DFT results

Formula  Space group  Case  Method  Result  experiment
BiK2CsF6  R3  at p = 6 GPa  r²SCAN  cell volume per atom 17.8 A^3/atom  -
MgGa2Se4  Fd-3m  -  HSE06  theoretical E_g 1.56 eV  MgGa2Se4 (defect chalcopyrite-like, tetragonal, I-4): band gap = 2.96 eV (powder, 300 K, UV-Vis-NIR diffuse reflectance)